DFT-PBEsol run on Zr2CN (space group P4/mmm, No. 123), hafnium-for-zirconium substitution (Hf_Zr) (next to 6 C), x_Hf = 16.7% finished: electronic density of states near the Fermi level (within about 0.4 eV) = 0.256 states/eV per atom
rVV10 run on SnPbSe2Te (space group R3m, No. 160), iodine-for-tellurium substitution (I_Te), substituted fraction x = 1/7 finished: electronic density of states near the Fermi level (within about 0.4 eV) = 0.503 states/eV per atom
DFT-PBEsol run on hexagonal hafnium diboride, neutral hafnium vacancy (V_Hf), +1.6% biaxial strain in the (0001) plane, 24-atom supercell finished: electronic density of states near the Fermi level (within about 0.4 eV) = 0.157 states/eV per atom
DFT-r2SCAN run on Lu4S5O (space group C2, No. 5), (100)-oriented surface, 9.8 Å thin film finished: mean nearest-neighbour (NN) spacing = 2.376 Å, film thickness t from the outermost nuclear positions = 8.157 Å, smallest interatomic separation = 2.123 Å
DFT-PBEsol run on ordered Si0.375Ge0.625 (space group Cm, No. 8) finished: lattice parameter a = 14.66 Å, b-axis length = 3.938 Å, c lattice constant = 6.808 Å, angle between the a and c axes of the conventional cell = 117.6 deg
DFT-PBEsol run on Na2CrO4 (space group Cmcm) finished: ε∞ (isotropic average) = 2.893, directionally averaged long-wavelength refractive index = 1.701; vs lab value: refractive index = 1.788 (powder, at 589 nm, greatest principal value, grain immersion in white light)
DFT (LDA) run on AlGa2As3 (space group P3m1), (11-20) surface, 10.0 Å film finished: ionization energy = 5.1 eV
RPBE run on ordered Cd0.25Hg0.25Zn0.5S (space group Cm, No. 8), ε_biaxial = +1%, strain plane (10-10) finished: theoretical largest eigenvalue gap in the neighborhood of the Fermi level = 0.906 eV, theoretical energy gap between occupied and unoccupied states = 0.906 eV
MACE-MPA-0 (machine-learned potential) run on Si (elemental silicon) (space group I41/amd, No. 141), neutral interstitial oxygen atom (O_i), in-plane strain: +1% biaxial, plane: (001), cell size: 32 atoms, μi = μi(pure element) finished: formation energy E_f = -2.5 eV
DFT-r2SCAN run on ZnI2 (zinc(II) iodide), nanosheet finished: ionization energy = 6.3 eV
revPBE run on Zr2CS MAX phase (space group P63/mmc) finished: electronic density of states near the Fermi level (within about 0.2 eV) = 0.196 states/eV per atom
DFT (LDA) run on Zn2GeS4 (space group I-42m), (101) surface, 9.3 Å film finished: E_vac − E_CBM = 3.9 eV
HSE06@PBE run on rutile tin(IV) oxide, (001)-oriented surface, 8.0 Å thin film finished: theoretical E_gap = 2.2 eV; vs lab value: bulk SnO2 (tetragonal, P42/mnm): band gap = 3.54 eV (300 K)
SevenNet-0 (machine-learned potential) run on TiHf2Pb3O9 (space group Cm, No. 8) finished: formation energy from the elements = -2.5 eV per atom
vdW-DF-C09 run on AgMgN (space group Pnma, No. 62), (010)-oriented surface, 7.1 Å thin film (remark: doubtful: it includes the strain energy of another functional's geometry) finished: surface energy per unit area = 1.5 J/m2
vdW-DF run on vulcanite (cupric telluride), neutral copper vacancy (V_Cu), cell size N_atoms = 32 finished: electronic density of states near the Fermi level (within about 0.4 eV) = 0.403 states/eV per atom
DFT-PBEsol run on NiPd (space group P-3m1, No. 164), (10-10)-oriented surface, 4.6 Å thin film finished: work function Φ = 5.2 eV
SCAN run on PtZrGe2 (space group Pmn21, No. 31), (100)-oriented surface, 8.2 Å thin film finished: electronic density of states near the Fermi level (within about 0.2 eV) = 0.468 states/eV per atom
rev-vdW-DF2 run on 2H-tungsten(IV) sulfide, nanosheet, 2-layer finished: cleavage energy Ecl = 0.4 J/m2
DFT-r2SCAN run on Mg7Li (space group P-6m2, No. 187), copper-for-magnesium substitution (Cu_Mg) (site 3 of 3), +0.5% (0001) epitaxial strain, dopant fraction 1/21 finished: ΔE_sub = 0.4 eV
DFT-PBEsol run on Al4In2N5P (space group P3m1, No. 156), neutral aluminum vacancy (V_Al) (site 4 of 4), 36-atom supercell, referenced to the pure elements finished: formation energy E_f = 1.6 eV
DFT-PBEsol run on ordered Hf0.5Ti0.5Si0.5Ge0.5 (space group Pm, No. 6), (010)-oriented surface, 12.9 Å thin film finished: surface energy per unit area = 1.9 J/m2
DFT-PBEsol run on Si2CGe (space group P3m1, No. 156), phosphorus-for-germanium substitution (P_Ge) (site 2 of 3), substituted fraction x = 1/9 finished: electronic density of states near the Fermi level (within about 0.4 eV) = 0.205 states/eV per atom
HSE06@PBE run on GeSi2N4 (space group P21/m, No. 11) finished: theoretical E_gap = 5.2 eV
optB86b-vdW run on AlInMgO4 (space group R3m, No. 160), (11-20)-oriented surface, 8.3 Å thin film finished: E_vac − E_CBM = 4.2 eV
PBE+D3(BJ) run on ordered GaTe0.25Se0.5S0.25 (space group P3m1, No. 156), neutral gallium on the tellurium site (Ga_Te), 32-atom supercell, referenced to the pure elements (remark: doubtful) finished: formation energy E_f = 2.0 eV
DFT-r2SCAN run on rock salt lead monoselenide (space group Fm-3m, No. 225), arsenic-for-selenium substitution (As_Se), substituted fraction x = 1/16 finished: lattice parameter a = 6.161 Å, average distance from the dopant site to its 6 nearest neighbors = 3.010 Å, relative change in mean atomic volume = -0.834 %
DFT-PBE run on W3ReS6Se2 (space group P3m1, No. 156) (remark: doubtful: it includes the strain energy of another functional's geometry) finished: mixing enthalpy with respect to P3m1 W2S3Se and P3m1 Re2S3Se = 9.771 meV atom⁻¹
DFT-PBEsol run on Cu3AgNa2Cl6 (space group P31m, No. 157) finished: volumetric mass density = 3.466 g cm⁻³, mean nearest-neighbour (NN) spacing = 2.365 Å, lattice parameter a = 6.726 Å, c lattice constant = 6.812 Å, average bond length from Ag to its 4 closest atoms = 2.530 Å, average bond length from Na to its 4 closest atoms = 2.613 Å
DFT-PBEsol run on BeLiAs (space group P4/nmm, No. 129), (001)-oriented surface, 6.1 Å thin film finished: theoretical direct gap Eg,dir = 1.344 eV
optB88-vdW run on RuBr3 (ruthenium tribromide) (space group P63/mcm, No. 193), tellurium-for-bromine substitution (Te_Br), substituted fraction x = 1/18 finished: electronic density of states near the Fermi level (within about 0.4 eV) = 0.617 states/eV per atom
RPBE run on MgBa2 (space group I4/mcm, No. 140), neutral barium vacancy (V_Ba), cell size N_atoms = 24 finished: electronic density of states near the Fermi level (within about 0.4 eV) = 1.209 states/eV per atom